With DFT-PBEsol, we obtain for Sr2BiNbO6 (space group P4/mmm) an electronic density of states near the Fermi level (within about 0.2 eV) of 0.131 states/eV per atom. With DFT-PBEsol, we obtain for Nb3Ta3Al2 (space group Pmm2) an electronic density of states near the Fermi level (within about 0.2 eV) of 1.371 states/eV per atom. Calculations on L12 FePd3 (space group Pm-3m) (+2.4% biaxial strain in the (110) plane, other dimensions held) with DFT (r2SCAN) yield an electronic density of states near the Fermi level (within about 0.2 eV) of 0.619 states/eV per atom, a ⟨vF⟩ of 3.835 10⁵ m/s, an electron spin polarization in an energy window around EF of -48.66 % and a maximum local spin moment of 3.518 Bohr magnetons. Experiment gives unstrained FePd3 (ordered AuCu3 type, Pm-3m) an ordered moment of 2.73 μB (for Fe). Calculations on TiCo2Ni (space group P4/mmm) (on the lattice of FeCo2Ni) with DFT (LDA) yield an electronic density of states near the Fermi level (within about 0.2 eV) of 1.151 states/eV per atom, a ⟨vF⟩ of 2.299 10⁵ m/s, an electron spin polarization in an energy window around EF of 0.85 % and a maximum local spin moment of 0.288 Bohr magnetons. With AM05, we obtain for CeAg2Ge2 (space group I4/mmm) (remark: doubtful) an electronic density of states near the Fermi level (within about 0.2 eV) of 1.484 states/eV per atom and an electron spin polarization in an energy window around EF of 78.47 %. With DFT (r2SCAN), we obtain for Ag4Rh2HgSi (space group R3m) an electronic density of states near the Fermi level (within about 0.2 eV) of 0.471 states/eV per atom. Calculations on Ta3Ti2C5 (space group C2/m) (+1.5% uniaxial strain along [010], other dimensions held) with AM05 yield an electronic density of states near the Fermi level (within about 0.2 eV) of 0.308 states/eV per atom. Calculations on Hf2TiCN2 (space group P3m1) with DFT-PBEsol yield an electronic density of states near the Fermi level (within about 0.2 eV) of 0.304 states/eV per atom. Calculations on SrCaRu2O6 (space group Imm2) with WC yield an electronic density of states near the Fermi level (within about 0.2 eV) of 0.519 states/eV per atom, an electron spin polarization in an energy window around EF of -28.81 % and a maximum local spin moment of 1.215 Bohr magnetons. With DFT (r2SCAN), we obtain for NiPt (space group R-3m) an electronic density of states near the Fermi level (within about 0.2 eV) of 0.943 states/eV per atom, a ⟨vF⟩ of 4.320 10⁵ m/s, an electron spin polarization in an energy window around EF of -63.89 % and a maximum local spin moment of 0.894 Bohr magnetons. Experiment gives Ni0.5Pt0.5 (alloy, Fm-3m) an ordered moment of 0.28 μB (for Ni, magnetic diffuse neutron scattering). Calculations on cubic zirconium carbide (at 5 GPa) with DFT (LDA) yield an electronic density of states near the Fermi level (within about 0.2 eV) of 0.150 states/eV per atom. Calculations on CGeSi4 (space group Imm2) (+3% uniaxial strain along [100], other dimensions held) with DFT-PBEsol yield an electronic density of states near the Fermi level (within about 0.2 eV) of 0.097 states/eV per atom and a σ (uniaxial, tension positive) of 5.323 GPa. Calculations on CdCo3O4 (space group Pm-3m) with revPBE (remark: not the ground state) yield an electronic density of states near the Fermi level (within about 0.2 eV) of 1.634 states/eV per atom, an electron spin polarization in an energy window around EF of -98.59 % and a maximum local spin moment of 2.641 Bohr magnetons. With DFT-PBEsol, we obtain for cubic Laves phase CaAl2 (at 0.5 GPa) an electronic density of states near the Fermi level (within about 0.2 eV) of 0.453 states/eV per atom and a melting temperature Tm of 1470 K. Experiment gives CaAl2 (Fd-3m) at ambient pressure a melting point of 1353 K. With DFT-PBEsol, we obtain for L12 NbRu3 an electronic density of states near the Fermi level (within about 0.2 eV) of 1.102 states/eV per atom, a ⟨vF⟩ of 4.840 10⁵ m/s, a Voigt–Reuss–Hill shear modulus of 148.0 GPa, a Young's modulus (Voigt–Reuss–Hill average) of 380.7 GPa, a C11 of 435.9 GPa and a C12 of 227.7 GPa. With MS2, we obtain for ReSSe (space group P-3m1) an electronic density of states near the Fermi level (within about 0.2 eV) of 0.624 states/eV per atom. With DFT-PBEsol, we obtain for TaMoGeSi3 (space group Amm2) (+1.5% biaxial strain in the (001) plane, other dimensions held) an electronic density of states near the Fermi level (within about 0.2 eV) of 0.271 states/eV per atom, an E(ε) − E(0) of 8.879 meV atom⁻¹ and a direction-averaged in-plane stress σip (positive for tension) of 6.504 GPa. Calculations on rock-salt titanium carbide (space group Fm-3m) (at 6 GPa) with DFT (r2SCAN) yield an electronic density of states near the Fermi level (within about 0.2 eV) of 0.127 states/eV per atom and a melting temperature Tm of 3436 K. Measurements on TiC (Fm-3m) at ambient pressure find a melting point of 3340 K. Calculations on AlB2-type yttrium diboride with DFT (r2SCAN) yield an electronic density of states near the Fermi level (within about 0.2 eV) of 0.286 states/eV per atom and a ⟨vF⟩ of 6.507 10⁵ m/s. Calculations on Co2PtNiSi4 (space group Pm) (-1.5% biaxial strain in the (001) plane, other dimensions held) with DFT-PBE yield an electronic density of states near the Fermi level (within about 0.2 eV) of 0.299 states/eV per atom, an E(ε) − E(0) of 7.816 meV atom⁻¹ and a direction-averaged in-plane stress σip (positive for tension) of -6.947 GPa. With PBEsol+SOC, we obtain for α-Sn (space group Fd-3m) (+1.5% biaxial strain in the (001) plane, other dimensions held) an electronic density of states near the Fermi level (within about 0.2 eV) of 0.093 states/eV per atom. With DFT-PBEsol, we obtain for InBeP (space group P4/nmm) (on the lattice of LiBeP) an electronic density of states near the Fermi level (within about 0.2 eV) of 0.433 states/eV per atom. With DFT-PBE, we obtain for W4FeNiB4 (space group C2/m) (-3% biaxial strain in the (100) plane) an electronic density of states near the Fermi level (within about 0.2 eV) of 0.374 states/eV per atom. Calculations on PtPd2NiGe4 (space group Pm) (-0.75% biaxial strain in the (001) plane) with DFT-PBE yield an electronic density of states near the Fermi level (within about 0.2 eV) of 0.344 states/eV per atom, an E(ε) − E(0) of 0.986 meV atom⁻¹ and a direction-averaged in-plane stress σip (positive for tension) of -1.246 GPa. Calculations on ZrReS4 (space group P-6m2) with PBE+D3(BJ) yield an electronic density of states near the Fermi level (within about 0.2 eV) of 0.593 states/eV per atom. With DFT-PBE, we obtain for InScAsI (space group P-6m2) (at 3 GPa) an electronic density of states near the Fermi level (within about 0.2 eV) of 0.508 states/eV per atom. Calculations on TaMoSe4 (space group Cm) (-2% biaxial strain in the (100) plane) with optB88-vdW yield an electronic density of states near the Fermi level (within about 0.2 eV) of 0.571 states/eV per atom. Calculations on NbMo2 (space group Fmmm) with DFT-PBE yield an electronic density of states near the Fermi level (within about 0.2 eV) of 0.538 states/eV per atom and a ⟨vF⟩ of 7.781 10⁵ m/s. Calculations on FePtB (space group Fmmm) with PW91 yield an electronic density of states near the Fermi level (within about 0.2 eV) of 0.620 states/eV per atom, an electron spin polarization in an energy window around EF of -34.80 % and a maximum local spin moment of 2.408 Bohr magnetons. Calculations on MoPtTe4 (space group P-6m2) with DFT (LDA) yield an electronic density of states near the Fermi level (within about 0.2 eV) of 0.395 states/eV per atom. With DFT-PBEsol, we obtain for Ir2GeSi (space group Pmn21) (-1% uniaxial strain along [100]) an electronic density of states near the Fermi level (within about 0.2 eV) of 0.449 states/eV per atom, an E(ε) − E(0) of 0.150 meV atom⁻¹ and a σ (uniaxial, tension positive) of -0.592 GPa. With DFT (LDA), we obtain for CuAlTe2 (space group Amm2) an electronic density of states near the Fermi level (within about 0.2 eV) of 0.248 states/eV per atom and a ⟨vF⟩ of 8.723 10⁵ m/s.